Calculated properties

Compound, Space group, System, Functional, Remark, Result, experimental value
CaReF6, R-3, -2% biaxial strain in the (11-20) plane, HSE06, -, max. atomic spin moment ms 1.804 Bohr magnetons; strain energy Es 2.034 meV atom⁻¹; average of the two in-plane principal stresses (tension taken as positive) -0.895 GPa, -
Cd2MnS3, "P63mc, hexagonal", under biaxial strain of +3% in the (11-20) plane, HLE17, not the ground state, max. atomic spin moment ms 4.563 Bohr magnetons, -
monoclinic wolframite-type CuWO4, -, under biaxial strain of +3% in the (010) plane, r2SCAN, not the ground state, max. atomic spin moment ms 0.703 Bohr magnetons, unstrained CuWO4 (P-1): ordered moment 0.67 μB (for Cu)
VTe2, P-6m2, -, vdW-DF-cx, -, max. atomic spin moment ms 0.947 Bohr magnetons, -
CaMn3O6, "R3, rhombohedral", -, TPSS, -, max. atomic spin moment ms 4.189 Bohr magnetons, -
Cd2MnSe3, "P63mc, hexagonal", fixed Cd2MnS3 cell, r2SCAN, -, max. atomic spin moment ms 4.371 Bohr magnetons, -
MoTlOCl4, "C2, monoclinic", -, vdW-DF-C09, -, max. atomic spin moment ms 0.734 Bohr magnetons, -
MgRuO4F, "C2/m, monoclinic", -, HISS, -, max. atomic spin moment ms 0.451 Bohr magnetons, -
CuCrSe2, "R3m, rhombohedral", pressure: 5 GPa, v2-sregTM, -, max. atomic spin moment ms 2.938 Bohr magnetons, -
CrN, "I4/mmm, tetragonal", -, SCAN+rVV10, -, max. atomic spin moment ms 2.616 Bohr magnetons, "CrN (phase not stated): ordered moment 2.36 μB (for Cr, 4.2 K, low-temperature distorted phase, neutron diffraction)"
SrFe2O6, P-31m, on the lattice of SrRu2O6, LDA, -, max. atomic spin moment ms 2.202 Bohr magnetons, -
VPb2I6, "C2/m, monoclinic", -, HSE06, -, max. atomic spin moment ms 2.691 Bohr magnetons, -